* (001)-oriented Ti3CN2 surface [No. 139], 12.7-Å-thick slab: PBEsol surface energy per unit area 1.34 J/m^2
* La2Pt4Ga3Al3 [No. 191]: PBEsol ρ 10.27 g/cc, mean distance to the closest neighbouring atom 2.694 angstrom, unit-cell parameter a 5.467 angstrom, lattice constant c 8.422 angstrom, mean interatomic distance between platinum and its 6 nearest neighbouring atoms 2.632 angstrom
* TiCo6Ge6 [P6/mmm]: PBE calculated band gap 0.00 eV
* Sn2Pt2S3Se5, 2D sheet: MS2 (remark: doubtful) valence band maximum below the vacuum level 6.18 eV
* AuSn2 [No. 61], Sb_Sn (site 1 of 2), 1-in-16 replacement: PBE (remark: doubtful: the average over energy may be far from the value at the Fermi level itself, and can even change the other way) DOS near E_F (about ±0.4 eV) 0.332 states/eV per atom
* α-PbO2-type SnO2 [No. 60], Ga_Sn, 1-in-8 replacement: HSE06 calculated largest eigenvalue gap in the neighborhood of the Fermi level 1.452 eV, calculated HOMO-LUMO gap 1.191 eV, total magnetic moment per cell 1 μ_B, largest local spin magnetic moment μ_spin 0.452 μ_B; vs measured: SnO2 (Pbcn): band gap = 3.74 eV (film, optical transmission)
* (110)-oriented TaVC2 surface [No. 123], 10.8-Å-thick slab: WC DOS near E_F (about ±0.2 eV) 0.516 states/eV per atom
* ZnSn3O4 [I4mm], sheet, 2 layers: r2SCAN+D3(BJ) cleaving energy 0.47 J/m^2